Simulation summary

According to DFT (PBE), MnSbSe2I (space group C2/m) ((001)-plane biaxial strain: +4.5%) has an a-axis length of 14.09 Å, a b lattice parameter of 4.244 Å, a c of 9.945 Å, a volumetric mass density of 5.171 g/cc, a nearest-neighbor distance averaged over all atoms of 2.685 Å and a minimum distance from Se to its nearest neighbors of 2.609 Å. Experimentally, MnSbSe2I (C2/m) has a = 13.319, b = 4.036, c = 10.105 Å (153 K, X-ray diffraction, on the paper's own axes).
At the DFT (PBEsol) level, CdHgSSe (space group P3m1) ((0001)-plane biaxial strain: -2%) shows an a-axis length of 4.153 Å, a c of 7.038 Å, a volumetric mass density of 6.698 g/cc, a nearest-neighbor distance averaged over all atoms of 2.547 Å, a minimum distance from Cd to its nearest neighbors of 2.519 Å and a longest Cd–X distance (X = first-shell neighbor) of 2.602 Å.
According to DFT (PBE), Ta2NbCo9 (space group P4/mmm) (-1.5% uniaxial strain along [110]) has an a-axis length of 3.613 Å, a c of 10.99 Å, a volumetric mass density of 11.41 g/cc, a nearest-neighbor distance averaged over all atoms of 2.534 Å, a minimum distance from Nb to its nearest neighbors of 2.534 Å and a longest Nb–X distance (X = first-shell neighbor) of 2.575 Å.
At the DFT (PBE) level, SnSiO4 (space group P-421m) (-0.75% biaxial strain in the (001) plane) shows an a-axis length of 4.491 Å, a c of 6.001 Å, a volumetric mass density of 5.783 g/cc, a nearest-neighbor distance averaged over all atoms of 1.846 Å, a minimum distance from Si to its nearest neighbors of 1.808 Å and a longest Si–X distance (X = first-shell neighbor) of 1.885 Å.